{"compound": "ordered Cd0.5Zn0.5Se0.5Te0.5", "space_group": "R3m", "system": "+0.8% isotropic strain within the (10-10) plane", "method": "SCAN+rVV10", "mean atomic volume [Å³/atom]": 28.3}
{"compound": "V3Au5", "space_group": "Amm2", "method": "PET-OMat-S (machine-learned potential)", "mean atomic volume [Å³/atom]": 16.7}
{"compound": "Co2Ni3Ag", "space_group": "P4/mmm", "system": "+1.5% biaxial strain in the (001) plane", "method": "PBEsol", "mean atomic volume [Å³/atom]": 11.6}
{"compound": "cubic perovskite BaCrO3", "space_group": "Pm-3m", "method": "SCAN", "remark": "not the ground state", "mean atomic volume [Å³/atom]": 12.0}
{"compound": "ordered SrSnAs0.5P0.5", "space_group": "Pm", "method": "PBEsol", "mean atomic volume [Å³/atom]": 27.4}
{"compound": "LiBaScSb2", "space_group": "I-4m2", "method": "r2SCAN0", "mean atomic volume [Å³/atom]": 30.3}
{"compound": "Ca2AuAs", "space_group": "Fm-3m", "method": "LDA", "mean atomic volume [Å³/atom]": 22.0}
{"compound": "bismuth tantalate", "space_group": "C2", "method": "r2SCAN", "mean atomic volume [Å³/atom]": 15.4, "measured": "BiTaO4 (Pnna): volume 13.72 Å³/atom (diffraction)"}
{"compound": "clausthalite (lead selenide)", "system": "-1.2% uniaxial deformation along [111]", "method": "PBEsol", "mean atomic volume [Å³/atom]": 28.3, "measured": "unstrained PbSe (Fm-3m): volume 28.67 Å³/atom (298 K, diffraction)"}
{"compound": "Rb2InBiI6", "space_group": "R3", "system": "external pressure of 1 GPa", "method": "r2SCAN", "mean atomic volume [Å³/atom]": 45.1}
{"compound": "TiPt4", "space_group": "I4/m", "method": "optPBE-vdW", "mean atomic volume [Å³/atom]": 15.7}
{"compound": "MgCd2Se3", "space_group": "Cmc21", "system": "+2% biaxial strain in the (001) plane", "method": "HSE06", "mean atomic volume [Å³/atom]": 28.7}
{"compound": "zirconium disulfide", "space_group": "Pbca", "method": "BEEF-vdW", "mean atomic volume [Å³/atom]": 20.3}
{"compound": "K2WO2F4", "space_group": "C2/m", "method": "r2SCAN+D3(BJ)", "mean atomic volume [Å³/atom]": 14.8}
{"compound": "Ca5B3O9F", "space_group": "Cm", "method": "PBEsol", "mean atomic volume [Å³/atom]": 12.4, "measured": "volume 12.59 Å³/atom (diffraction)"}
{"compound": "Al7P2N3Sb2", "space_group": "R3m", "method": "PET-MAD-S 1.6 (machine-learned potential)", "mean atomic volume [Å³/atom]": 17.1}
{"compound": "germanium disulfide", "space_group": "P3_121", "method": "PBEsol", "mean atomic volume [Å³/atom]": 22.6, "measured": "GeS2 (I-42d): volume 22.88 Å³/atom (diffraction)"}
{"compound": "chalcopyrite CuInSe2", "space_group": "I-42d", "method": "HSE06", "mean atomic volume [Å³/atom]": 24.9, "measured": "volume 24.30 Å³/atom (293 K, diffraction)"}
{"compound": "Co4NbV3", "space_group": "I4/mmm", "method": "PET-OMat-S (machine-learned potential)", "mean atomic volume [Å³/atom]": 12.4}
{"compound": "HfNbGe2", "space_group": "R-3m", "method": "TPSS", "mean atomic volume [Å³/atom]": 18.8}
{"compound": "orthorhombic lanthanum indate", "system": "-0.75% uniaxial deformation along [100]", "method": "r2SCAN", "mean atomic volume [Å³/atom]": 14.0, "measured": "unstrained LaInO3 (Pnma): volume 13.97 Å³/atom (295 K, diffraction)"}
{"compound": "Ni6InSn", "space_group": "P-6m2", "method": "PBEsol", "mean atomic volume [Å³/atom]": 12.4}
{"compound": "Pb4S2SeTe", "space_group": "P4mm", "method": "SCAN+rVV10", "mean atomic volume [Å³/atom]": 29.2}
{"compound": "kotulskite (palladium monotelluride)", "method": "PET-OMat-S (machine-learned potential)", "mean atomic volume [Å³/atom]": 22.0, "measured": "volume 21.17 Å³/atom (diffraction)"}